DFT results

HSE06+D3(BJ) run on C12H16HgN2S8 in C2/m finished: calculated direct band gap = 2.253 eV
RS-DDH+SOC run on C6H12Te2 in P-1, at the lattice parameters of C6H12Se2 finished: calculated direct band gap = 2.685 eV
PBE0 run on Al2AsSb in Aem2, at the lattice parameters of Ga2AsSb finished: calculated direct band gap = 2.339 eV
PBE0-1/3 run on InAlPSb in P2221 finished: calculated direct band gap = 1.997 eV
SCAN run on GaAl7As8 in Pmm2 finished: calculated direct band gap = 1.724 eV
HSEsol run on scheelite-type CaMoO4 in I41/a, +0.8% (100) biaxial strain finished: calculated direct band gap = 4.985 eV; vs measured: unstrained CaMoO4 (I41/a): band gap = 4.76 eV (single crystal, optical absorption edge)
hybrid DFT (HSE06) run on Cs4CdZnGe2 in C2/m, -1.5% (001) biaxial strain finished: calculated direct band gap = 0.865 eV
ωB97X run on Pb2Mg2SSe3 in P4mm finished: calculated direct band gap = 5.234 eV
WC run on NiAs-type BaO in P63/mmc, -1.6% (11-20) biaxial strain finished: calculated direct band gap = 2.343 eV; vs measured: unstrained BaO (NaCl type, Fm-3m): smallest direct gap = 3.98 eV (single crystal, 2 K, direct gap at X point)
DFT (LDA) run on KTlO in C2/m, under uniaxial strain of -1.2% in the [010] direction finished: calculated direct band gap = 1.696 eV
evGW0@PBEsol run on InGa3Al2N6 in C222, -3% biaxial strain in the (001) plane finished: calculated direct band gap = 3.096 eV
mBJ run on SrMg2P2O8 in R-3 finished: calculated direct band gap = 7.908 eV
TASK run on LiCuSO4 in I-4 finished: calculated direct band gap = 3.194 eV
hybrid DFT (HSE06) run on In2Al4P3Sb3 in P-4m2 finished: calculated direct band gap = 1.061 eV
HSE06+D3 run on ZnAl2Se4 in R-3m, +3% (0001) biaxial strain finished: calculated direct band gap = 1.937 eV, harmonic mean of the directional hole effective masses = 0.736 mₑ, ΔE vs. the undeformed cell = 16.09 meV/atom, average in-plane stress (tensile positive) = 3.547 GPa; vs measured: unstrained ZnAl2Se4 (I-4): band gap = 3.52 eV (13 K, optical energy gap)
DD-r²SCANH run on P4S9 in P21/c, -2% uniaxial strain along [100] finished: calculated direct band gap = 4.139 eV